First-principles data

zinc-blende copper monochloride, relaxed from R3m; PBE+D3(BJ)+U; calculated band gap Eg: 2.13 eV [expt.: band gap 3.4 eV (sphalerite, 4.2 K, direct)]
cubic ReO3 (Pm-3m), started as Im-3; DFT-LDA; atomic volume: 13.2 Å^3/atom [expt.: volume 13.02 Å³/atom (diffraction)]
NbBGe2 (#160); GGA-PBE (remark: doubtful: it includes the strain energy of another functional's geometry); formation energy: 0.15 eV per atom
CaSc2Ge2 (#99); PET-OMAD-S (machine-learned potential) (remark: without LO-TO splitting); top zone-centre optical mode: 313 1/cm
Al4TeSeS2 (#156); rVV10 (remark: without LO-TO splitting); top zone-centre optical mode: 446 1/cm
WMo3S5Se3 (Cm), +0.75% biaxial strain in the (100) plane; PBE+D3(BJ); atomic volume: 18.4 Å^3/atom
MgCdGe2O4 (#99); rev-vdW-DF2; theoretical density: 4.794 g cm⁻³; mean distance to the closest neighbouring atom: 2.063 angstrom; lattice parameter a: 3.778 angstrom; c lattice constant: 8.398 angstrom; ⟨d⟩ from the Ge site to its 4 NNs: 2.081 angstrom
LiAg3O2 (#72), ε_biax = +2% in the (001) plane, all other strains zero; GGA-PBE; calculated band gap Eg: 0.71 eV
Zn2SnGeO6 (#146), biaxial ε∥ = +0.75%, (0001) plane; r²SCAN; me*: 0.21 m_0
Mo7Ag (#12), biaxial ε∥ = -1%, (001) plane; GGA-PBEsol; lattice parameter a: 5.375 angstrom; length of lattice vector b: 8.761 angstrom; c lattice constant: 5.482 angstrom; theoretical density: 10.57 g cm⁻³; mean distance to the closest neighbouring atom: 2.652 angstrom; shortest Mo–neighbor distance in the first coordination shell: 2.632 angstrom
TaTiPd2Si4 (#6), at a pressure of 5 GPa; GGA-PBE; maximum distance from Pd to its first-shell neighbors: 2.643 angstrom; volume change: -3.639 %
SrFeCO2 (P4/mmm), +0.75% uniaxial strain along [001]; RPBE; atomic volume: 12.5 Å^3/atom
FeCr2Se4 (#12), biaxial ε∥ = +3%, (010) plane; DFT-LDA; average DOS within approximately ±0.2 eV of the Fermi level: 0.981 states/eV per atom; ΔE vs. the undeformed cell: 17.36 meV per atom; half-trace of the in-plane stress tensor (compression negative): 5.493 GPa
W2Se3Te (Imm2), -2.4% biaxial strain in the (010) plane; PBE+D3(BJ); maximum distance from Se to its first-shell neighbors: 2.535 angstrom; out-of-plane strain normal to (010): 0.998 %
W3MoS8 (#187); rVV10; atomic volume: 18.6 Å^3/atom
PdCoSi (#38); GGA-PBE; net magnetization: 0.19 μB per atom